Simulation summary

Crystal	Space group	Method	Remark	Result	measured
Mn(N₃)₂	P3̄m1	PBE	-	largest atomic moment 4.08 μB; magnetisation 0.00 T; lead of parallel spins over the best other order -16 meV per magnetic atom	-
cubic spinel CuCr₂O₄	-	PBE	-	largest atomic moment 2.26 μB; magnetisation 0.32 T; size of the spin polarisation at Fermi level 80 %; lead of parallel spins over the best other order -11 meV per magnetic atom	CuCr2O4 (Fddd): ordered moment 2.61 μB (for Cr, 2 K, neutron powder diffraction); CuCr2O4 (spinel): saturation moment per atom 0.103 μB (4.2 K, at 10 kOe)
Fe₃Co₂Ga	P3̄m1	r2SCAN	-	largest atomic moment 2.90 μB; magnetisation 1.84 T; size of the spin polarisation at Fermi level 38 %; lead of parallel spins over the best other order 97 meV per magnetic atom	-
Ca₃NiCrO₆	R3̄c	r2SCAN	the magnetic order is undecided	largest atomic moment 1.63 μB; magnetisation 0.00 T	-
NaEuO(SO₄)	Cmme	r2SCAN	the magnetic order is undecided	largest atomic moment 6.03 μB; magnetisation 0.65 T; size of the spin polarisation at Fermi level 100 %; lead of parallel spins over the best other order 0.0 meV per magnetic atom	-
NiMn₂Cr₂Se₆	P3̄1c	r2SCAN	-	largest atomic moment 4.32 μB; magnetisation 0.76 T	-
CsMnMoCl₆	F4̄3m	PBE	-	largest atomic moment 4.31 μB; magnetisation 0.00 T; lead of parallel spins over the best other order -24 meV per magnetic atom	-
MnFe₂SiN₄	Pmn2₁	r2SCAN	-	largest atomic moment 3.77 μB; magnetisation 0.00 T; lead of parallel spins over the best other order -526 meV per magnetic atom	-
NaMnCl3	Pnma	r2SCAN	-	largest atomic moment 4.41 μB; magnetisation 0.00 T; lead of parallel spins over the best other order -50 meV per magnetic atom	-
KVMoCl₆	P1	r2SCAN+U+rVV10	-	largest atomic moment 2.50 μB; magnetisation 0.28 T	-
RbFeAl₂F₉	Cmmm	PBE	-	largest atomic moment 3.22 μB; magnetisation 0.00 T; lead of parallel spins over the best other order -68 meV per magnetic atom	-
EuTiNbO6	P212121	r2SCAN	the magnetic order is undecided	largest atomic moment 5.96 μB; magnetisation 0.64 T; lead of parallel spins over the best other order 0.0 meV per magnetic atom	-
OsSBr7	Cm	r2SCAN+rVV10	-	largest atomic moment 1.41 μB; magnetisation 0.00 T; lead of parallel spins over the best other order -43 meV per magnetic atom	-
LaCuF₆	R3̄m	r2SCAN	-	largest atomic moment 1.21 μB; magnetisation 0.00 T; lead of parallel spins over the best other order -22 meV per magnetic atom	-
LiMo₂F₇	C2/m	r2SCAN+U	-	largest atomic moment 1.75 μB; magnetisation 0.52 T; lead of parallel spins over the best other order 3 meV per magnetic atom	-
Cr2S3	P6322	r2SCAN	-	largest atomic moment 2.64 μB; magnetisation 0.00 T; lead of parallel spins over the best other order -94 meV per magnetic atom	Cr2S3 (β, R-3): ordered moment 1.72 μB (for Cr, 4.2 K, Cr I site)
Li₂MnTe₂	Ibam	r2SCAN+rVV10	-	largest atomic moment 4.11 μB; magnetisation 0.00 T; lead of parallel spins over the best other order -245 meV per magnetic atom	-
CrO(OH)	Pna2₁	r2SCAN+U	the magnetic order is undecided	largest atomic moment 2.46 μB; magnetisation 1.12 T; lead of parallel spins over the best other order 0.0 meV per magnetic atom	-
K₃CuO₂I	P2₁/m	r2SCAN	the magnetic order is undecided	largest atomic moment 0.59 μB; magnetisation 0.00 T; lead of parallel spins over the best other order -3 meV per magnetic atom	-
KNi₄Se₄	Cmmm	r2SCAN+rVV10	the magnetic order is undecided	largest atomic moment 0.91 μB; magnetisation 0.00 T; size of the spin polarisation at Fermi level 0.0 %; lead of parallel spins over the best other order -2 meV per magnetic atom	-
MnGaAl	I4mm	r2SCAN	-	largest atomic moment 3.13 μB; magnetisation 0.81 T; size of the spin polarisation at Fermi level 0.0 %; lead of parallel spins over the best other order 73 meV per magnetic atom	-
GdAu2	Pnma	r2SCAN	-	largest atomic moment 7.09 μB; magnetisation 1.31 T; size of the spin polarisation at Fermi level 12 %; lead of parallel spins over the best other order 2 meV per magnetic atom	-
LiOsWO6	P321	HSE06	-	largest atomic moment 1.24 μB; magnetisation 0.00 T; lead of parallel spins over the best other order -133 meV per magnetic atom	-
Fe4ZrN5	P3m1	r2SCAN	-	largest atomic moment 3.27 μB; magnetisation 0.00 T; size of the spin polarisation at Fermi level 0.0 %	-
Ti₃Fe₉Si₄	Cmmm	r2SCAN	-	largest atomic moment 2.87 μB; magnetisation 0.26 T; size of the spin polarisation at Fermi level 98 %; lead of parallel spins over the best other order 4 meV per magnetic atom	-
Hf3Co2PdSn3	P-62m	r2SCAN	-	largest atomic moment 1.09 μB; magnetisation 0.00 T; size of the spin polarisation at Fermi level 0.0 %; lead of parallel spins over the best other order -117 meV per magnetic atom	-
MnTaO₃F	C2/m	r2SCAN+U	-	largest atomic moment 4.20 μB; magnetisation 0.40 T; lead of parallel spins over the best other order -12 meV per magnetic atom	-
BeMn(BO₃)₂	R3̄	r2SCAN+U	the magnetic order is undecided	largest atomic moment 2.66 μB; magnetisation 0.46 T; lead of parallel spins over the best other order 0.0 meV per magnetic atom	-
Cs₂CaVCl₆	Fm3̄m	PBE	-	largest atomic moment 2.44 μB; magnetisation 0.00 T; lead of parallel spins over the best other order -3 meV per magnetic atom	-
VOF	Pmn2₁	PBE	-	largest atomic moment 1.51 μB; magnetisation 0.70 T; size of the spin polarisation at Fermi level 100 %; lead of parallel spins over the best other order 4 meV per magnetic atom	-
Bi₂MnO₆	P4₂/mnm	r2SCAN+U	-	largest atomic moment 3.66 μB; magnetisation 0.00 T; size of the spin polarisation at Fermi level 0.0 %; lead of parallel spins over the best other order -73.3 meV per magnetic atom	-
Gd₃Pd₆Si₄	Cmmm	r2SCAN	the magnetic order is undecided	largest atomic moment 7.11 μB; magnetisation 0.00 T; size of the spin polarisation at Fermi level 0.0 %; lead of parallel spins over the best other order -1 meV per magnetic atom	-